1. RbLaF4 in #62: r2SCAN bulk modulus B 59 GPa
2. Hf6CO in #12: r2SCAN bulk modulus B 152 GPa
3. Fe3GaSn2 in #191: r2SCAN bulk modulus B 107 GPa
4. CuMnO2 in #12: r2SCAN+U bulk modulus B 129 GPa; vs measured: bulk modulus = 116 GPa (monoclinic distorted delafossite, powder, synchrotron XRD in diamond anvil cell)